Computed values

Within HSE06 hybrid DFT, VTi2HfO8 (space group P2) is found to have a largest spin moment on one atom of 0.769 μB.
MnZnSeS (space group P3m1) (-0.8% (0001) biaxial strain) was studied in DFT (PBE), where its largest spin moment on one atom equals 4.253 μB, its energy relative to the unstrained cell equals 1.075 meV/atom and its mean in-plane stress, positive in tension equals -0.799 GPa.
GaFeO3 (space group R32) was studied in DFT (PBE) (remark: not the ground state), where its largest spin moment on one atom equals 4.000 μB. Measurements on GaFeO3 (Pna21) find an ordered moment of 3.9 μB (for Fe, Fe1 site).
TiLaO3 (space group P3m1) (cell parameters taken from LaScO3) was studied in DFT (PBEsol) (remark: doubtful), where its largest spin moment on one atom equals 0.634 μB. When unstrained TiLaO3 (orthorhombic, Pnma) is measured, the ordered moment is 0.46 μB (for Ti).
NiCdCl4 (space group C2/m) was studied in LDA+U, where its largest spin moment on one atom equals 1.677 μB.
FeMn2Bi3O9 (space group C2/m) was studied in r2SCAN meta-GGA, where its largest spin moment on one atom equals 4.100 μB.
Within DFT (PBE), VTiO4 (space group Cm) is found to have a largest spin moment on one atom of 0.985 μB.
Within RPBE, RuCaSrO4 (space group I4mm) (remark: doubtful) is found to have a largest spin moment on one atom of 0.099 μB.